First-principles data

Se3SiZn (R3c) by DFT (PBE) -> E_form -0.24 eV atom⁻¹
GaN3ScY (Imm2) by WC -> average electron effective mass 0.35 m_0
Hf2SiN4 (I-42d), on the lattice of Ge2SiN4 by HSE06@PBE -> theoretical lowest direct bandgap 2.516 eV
ZrAlN2 (P-3m1) by SevenNet-l3i5 (machine-learned potential) (remark: without LO-TO splitting) -> top zone-centre optical mode 685 cm-1
Bi2Cd (I4/mmm) by DFT-LDA (remark: doubtful) -> mean Fermi velocity ⟨vF⟩ 9.625 10⁵ m/s
cubic F2Sr (Fm-3m), biaxially strained by -1.5% in the (001) plane by DFT (PBEsol) -> theoretical bandgap 6.88 eV
R-phase BiFeO3, +2% uniaxial strain parallel to [0001] by LDA+U (remark: not the ground state) -> maximum site-projected spin moment 4.118 μ_B; vs lab value: unstrained BiFeO3 (R3c): ordered moment 3.8 μB (for Fe, approximate)
Co2Na2O6Se (C2/m) by DFT (r2SCAN) -> net magnetic moment μ 0.00 μB/atom
GaSeTeTl (R3m) by PBE+D4 -> E_form -0.21 eV atom⁻¹
O6RuSr2Zr (C2/m), +2% uniaxial strain parallel to [100] by DFT (PBEsol) -> net magnetic moment μ 0.20 μB/atom
CoMn (Pm-3m) by RPBE (remark: doubtful) -> mean Fermi velocity ⟨vF⟩ 2.813 10⁵ m/s
zinc-blende InAs (F-43m), +1% biaxial strain in the (110) plane by SevenNet-l3i5 (machine-learned potential) (remark: without LO-TO splitting) -> top zone-centre optical mode 196 cm-1; vs lab value: unstrained InAs (F-43m): highest zone-centre phonon 221.8 cm⁻¹ (polycrystal, 295 K, micro-Raman)
CsLiN2Sn (P-4m2), biaxially strained by +0.5% in the (001) plane by PET-OMat-S (machine-learned potential) -> E(ε) − E(0) 0.376 meV/atom, mean in-plane normal stress in the tension-positive convention 0.601 GPa
AlB2-type B2Y (P6/mmm), biaxially strained by +2.4% in the (0001) plane by DFT (PBE) -> (0001) out-of-plane strain -0.967 %
CuBiOTe (P4/nmm), +0.5% biaxial strain in the (001) plane by PET-OMat-S (machine-learned potential) -> atomic volume 20.1 A^3/atom
CdO (Fm-3m), at 16 GPa by PBE+SOC -> theoretical bandgap 0.00 eV; vs lab value: CdO (Fm-3m): optical gap 2.3 eV (undoped)